DFT results

| Crystal | Symmetry | System | Method | Remark | Volume [Å³/atom] | experimental value |
|---|---|---|---|---|---|---|
| WZ aluminum arsenide | - | - | PET-OMAD-S+D3(BJ) (machine-learned potential) | - | 22.2 | AlAs (F-43m): volume = 22.67 Å³/atom (diffraction) |
| rhombohedral germanium telluride | - | - | PET-MAD-S 1.6 (machine-learned potential) | - | 27.8 | GeTe (Fm-3m): volume = 27.16 Å³/atom (diffraction) |
| NiMn2Se4 | Fd-3m | - | GGA-PBE | doubtful | 19.5 | - |
| In5AlSb6 | P-4m2 | at 6 GPa | r²SCAN | - | 30.8 | - |